First-principles data

Calculations on marcasite iron(II) disulfide (Pnnm) ((001) in-plane biaxial strain of +1.5%) with r2SCAN yield a theoretical smallest valence-to-conduction band gap at the same k-point of 1.564 eV.
Calculations on cotunnite (lead(II) chloride) (Pnma) (uniaxial [100] strain of -0.8%) with PBEsol yield an atomic volume of 25.5 Å3/atom. Experiment gives unstrained PbCl2 (Pnma) a volume of 25.91 Å³/atom (diffraction).